DFT results

1. Nb5SiAs2 (I4/mcm), (101) surface, 11.4 Å film: r2SCAN+SOC DOS within ~0.2 eV of EF 0.545 states/eV per atom
2. Hf5AgSn3 (P63/mcm): r2SCAN+rVV10 DOS within ~0.4 eV of EF 0.638 states/eV per atom
3. ZnVO3 (P-1), (001) surface, 5.0 Å film: HSE06 hybrid DFT magnetization M 0.20 μB/atom
4. Cs2SrSn2S4(110) surface (C2/m), 7.9 Å film: GGA-PBEsol surface energy 0.23 J m⁻²
5. RbPb2Br5 (I4/mcm), neutral Pb vacancy, 32-atom cell: r2SCAN+rVV10 (remark: doubtful) calculated width of the largest electronic gap close to EF 1.843 eV [experiment: undoped RbPb2Br5 (tetragonal (NH4)Pb2Br5 type, I4/mcm): optical gap = 3.36 eV (powder, 300 K, diffuse reflectance UV-Vis)]
6. TiNi2Si2 (I4/mmm), Ti_Si (q = 0), 25-atom cell: r2SCAN meta-GGA mean radial shift ⟨Δr⟩ of the defect's first neighbours (negative if inward) 0.090 Å, largest displacement of a host atom 0.120 Å
7. Ta3Mo4Cr (P4/mmm): PBEsol+DMFT largest long-lived d-shell local moment in the paramagnetic state 0.108 μ_B, largest instantaneous d-electron local moment 1.950 μ_B
8. Hg4Zn3Cd3S6Te4 (Cm): Stillinger-Weber (force field) isotropic shear modulus μ (Hill approximation) 24.21 GPa, Young's modulus (Voigt–Reuss–Hill average) 64.36 GPa, maximum phonon frequency at Γ (simulation cell) 419.8 cm⁻¹, formation energy referenced to the R3m phases of Hg2Cd3S3Te2 and Hg2Zn3S3Te2 5.064 meV per atom, Poisson's ratio (Hill) 0.329, longitudinal acoustic velocity (polycrystalline average) 3.859 km/s
9. Ag3Cu7(110) surface (P4/mmm), 6.0 Å film: r2SCAN meta-GGA WF 4.57 eV
10. BaCuBiSe3(010) surface (P21/m), 10.4 Å film: r2SCAN+SOC (remark: doubtful: it includes the strain energy of another functional's geometry) surface energy 0.50 J m⁻²
11. Cd5S3Te2(100) surface (Imm2), 8.6 Å film: HISS calculated direct gap Eg,dir 2.796 eV
12. BaSrSbCl (R3m): HSE06 hybrid DFT K0 22 GPa